GGA-PBEsol run on Co5 Fe2 Ni1 in P4/mmm, no. 123, uniaxial [001] strain of -1% finished: volume per atom = 10.5 A^3/atom
GGA-PBEsol run on V3Te4 in C2/m, on the lattice of V3Se4 finished: DOS near EF (about ±0.2 eV) = 0.726 states/eV per atom
PBE+D3(BJ) run on HfPd2Te4Se2 in P3m1, +1.6% biaxial strain in the (0001) plane, other dimensions held finished: mean nearest-neighbour (NN) spacing = 2.706 Å, min. Hf–1NN distance = 2.884 Å, longest Hf bond length in the first coordination shell = 2.892 Å
GGA-PBEsol run on VS2, sheet finished: unit-cell parameter a = 3.128 Å, mean nearest-neighbour (NN) spacing = 2.331 Å, thickness d from the bottommost to the topmost atom = 2.948 Å
HSE run on Cr1 Ge1 Te3, isolated sheet, strained +1.2% along both in-plane axes finished: net magnetic moment μ = 0.60 μB per atom
GGA-PBEsol run on H1 O3 Ta1 in R-3, no. 148 finished: mass density = 6.767 g/cm³, mean nearest-neighbour (NN) spacing = 1.623 Å, unit-cell parameter a = 4.933 Å, c-axis lattice parameter = 16.07 Å, average distance from the H site to its 6 nearest neighbors = 2.037 Å
PET-OMat-S (machine-learned potential) run on BaSrTi2O6 in P4/mmm, +3% uniaxial strain along [001], other dimensions held finished: energy relative to the unstrained structure = 9.277 meV atom⁻¹, σ (uniaxial, tension positive) = 7.402 GPa
GGA-PBE run on Nb1 O4 Ti1 in Cmmm, no. 65 finished: DOS near EF (about ±0.2 eV) = 0.572 states/eV per atom
HSE06@PBE run on Se1 Te1 W1, isolated sheet finished: calculated lowest direct band-gap energy E_dir = 1.761 eV
r²SCAN run on Al2 As1 In1 P2 in Imm2, no. 44 finished: volume per atom = 22.9 A^3/atom
GW (G0W0 from PBE) run on GaInN2 in P-4m2 finished: calculated lowest direct band-gap energy E_dir = 0.928 eV [experiment: In0.5Ga0.5N (alloy, wurtzite, P63mc): band gap = 1.75 eV (film, 295 K, optical absorption)]
rSCAN run on Bi2 Sb4 Te9, isolated sheet, strained -2% along both in-plane axes finished: conduction band minimum below the vacuum level = 4.08 eV